DFT results

[PET-OMat-S (machine-learned potential)] In4P2AsSb (Cm): bulk modulus K = 47 GPa
[PBE] zinc-blende ZnS (F-43m): calculated width of the largest electronic gap close to EF = 2.019 eV, calculated E_gap (HOMO-LUMO) = 2.019 eV; vs measured: band gap 3.68 eV (zinc blende, direct, bulk)
[LDA] Zn5S3Se2(11-20) (R3m), 7.7 Å film: E_vac − E_VBM = 6.18 eV
[LDA] wurtzite cadmium telluride(10-10), 16.2 Å film: calculated minimum direct band gap = 0.887 eV; vs measured: CdTe (P63mc): band gap 1.47 eV (film, UV-Vis absorption)
[r²SCAN] ScAlN2(10-10) (R-3m), 5.2 Å film: work function Φ = 4.05 eV
[PBEsol] NbFeZn2 (P4/mmm): density of states N(E) averaged over approximately EF ± 0.2 eV = 0.518 states/eV per atom, average band velocity magnitude at EF = 4.448 10⁵ m/s, near-EF spin polarization = -19.02 %, highest spin magnetic moment among all atomic sites = 2.527 Bohr magnetons
[AM05] Au2InGa2 (P6_3/mmc), neutral indium vacancy, 30-atom cell, from the pure elements (remark: doubtful: it includes the strain energy of another functional's geometry): E_f = 1.61 eV
[PBE] GeSiO4 (P2_1/c), substitutional antimony impurity at the silicon site, 25% Sb: lattice constant a = 5.326 Å, b-axis lattice constant = 4.468 Å, unit-cell parameter c = 5.326 Å, average bond length at the dopant site (6 nearest neighbors) = 2.034 Å, atomic volume change ΔΩ/Ω0 = 8.739 %
[PBEsol] InAlN2(11-20) (R3m), 9.9 Å film: calculated minimum direct band gap = 1.026 eV; vs measured: Al0.5In0.5N (alloy, wurtzite, P63mc): optical gap 2.56 eV (film, sputtered on sapphire, degenerate n-type 10^20-10^21 cm-3, Burstein-Moss shifted)
[PBE+D3(BJ)] copper monoselenide (P4/nmm), two-dimensional crystal, 2 layers: cleavage energy Ecl = 0.82 J m-2
[PBEsol] CdZn2SSe2 (Cm), (010) surface, 8.1 Å film: E_vac − E_VBM = 5.83 eV
[revPBE+D3(BJ)] 2H-aluminum nitride(10-10), 16.2 Å film (remark: doubtful: it includes the strain energy of another functional's geometry): surface energy per unit area = 2.85 J m-2